Computed values

[GGA-PBEsol] Zn₂CdMg₄STe₆ (space group Cm, no. 8): ΔHf = -0.67 eV/atom
[mBEEF] MgLa₂CoAu (space group P4/mmm, no. 123): average DOS within approximately ±0.2 eV of the Fermi level = 0.599 states/eV per atom
[r²SCAN] W₂IrRh₃Al₂ (space group Cmcm, no. 63): ΔHf = -0.66 eV/atom
[r2SCAN+rVV10] HfNi₃ (space group Pmmn, no. 59): average volume per atom = 12.6 Å³ per atom
[r2SCAN+D3(BJ)] C₁₀H₁₄O₄Pt (space group P-1, no. 2) (remark: doubtful): me* = 2.68 m_e
[HSE06] PrNiSi (space group I4₁md, no. 109): magnetic moment per atom = 0.70 μB/atom
[SCAN0] BaSrLaFeO₆ (space group F-43m, no. 216) (remark: not the ground state): largest local spin magnetic moment μ_spin = 3.020 Bohr magnetons
[r2SCAN+D3(BJ)] C3H7NO2Te (space group P212121) (remark: doubtful): me* = 3.51 m_e
[HSE06] MnCoZn₂ (space group I4/mmm, no. 139), at p = 3 GPa: magnetic moment per atom = 1.41 μB/atom
[r²SCAN] V₃Cr₃Ge₂ (space group R32, no. 155): unit-cell parameter a = 6.545 angstrom, c = 8.031 angstrom, D_calc = 7.593 g/cm3, average distance from each atom to its closest neighbor = 2.383 angstrom
[PET-OMAD-S (machine-learned potential)] hP12-WB2 (space group P63/mmc): bulk elastic modulus = 308 GPa; vs experiment: bulk modulus 349 GPa (powder, ultrasonic)
[r2SCAN+D3(BJ)] InGaTe₂ (space group P3m1, no. 156): hole eff. mass (directional harmonic avg.) = 0.186 m_e, G_VRH = 14.08 GPa, polycrystalline Young's modulus (Hill) = 35.49 GPa, elastic stiffness c11 = 68.27 GPa, elastic stiffness c12 = 21.73 GPa
[MS-PBEl] Mg₃ZnSeS₂Te (space group C2, no. 5) (remark: doubtful: it includes the strain energy of another functional's geometry): ΔHf = -1.11 eV/atom
[PET-OMAD-S (machine-learned potential)] ZrNb₂MoB₄ (space group R-3m, no. 166): average volume per atom = 12.2 Å³ per atom
[HSE06+D3(BJ)] PdO₂F₂ (space group P-1, no. 2), (100)-plane biaxial strain: +2.4%: calculated Eg = 2.08 eV
[r²SCAN] cubic perovskite BaNbO₃ (space group Pm-3m, no. 221), (110)-plane biaxial strain: +1%: average DOS within approximately ±0.2 eV of the Fermi level = 0.257 states/eV per atom, E_strain = 2.429 meV per atom, average in-plane stress (σxx + σyy)/2 (tensile > 0) = 3.122 GPa
[rVV10] SbS (space group P-3m1, no. 164), (0001) biaxial strain, ε∥ = +1%, ε⊥ = 0: E_strain = 1.954 meV per atom, average in-plane stress (σxx + σyy)/2 (tensile > 0) = 1.158 GPa
[GGA-PBEsol] Nb₂Co₇ (space group C2/m, no. 12): unit-cell parameter a = 4.505 angstrom, lattice parameter b = 7.960 angstrom, c = 6.071 angstrom, D_calc = 9.518 g/cm3, average distance from each atom to its closest neighbor = 2.365 angstrom, conventional-cell β = 106.5 deg; vs experiment: a = 4.587, b = 8.151, c = 6.222 Å (synchrotron powder X-ray diffraction, on the paper's own axes)
[GGA-PBEsol] Ag₂ZnSiSe₂Te₂ (space group C2, no. 5): average volume per atom = 26.1 Å³ per atom
[PBEsol+DMFT] MgTaCo₄Ga₂ (space group P4/mmm, no. 123), +2.25% [110] uniaxial strain: calculated Eg = 0.00 eV
[LDA] Y₅ScRh₃Pd₃ (space group Imm2, no. 44) (remark: doubtful: it includes the strain energy of another functional's geometry): ΔHf = -0.83 eV/atom
[r²SCAN] U₂Cu₄Sb₅ (space group I4/mmm, no. 139): average volume per atom = 21.5 Å³ per atom
[LDA] hafnium(IV) nitride (space group Pnma, no. 62) (remark: doubtful: it includes the strain energy of another functional's geometry): ΔHf = -2.29 eV/atom
[r2SCAN+rVV10] MoH₃F₃ (space group R3m, no. 160), at p = 4 GPa: hole eff. mass (directional harmonic avg.) = 1.554 m_e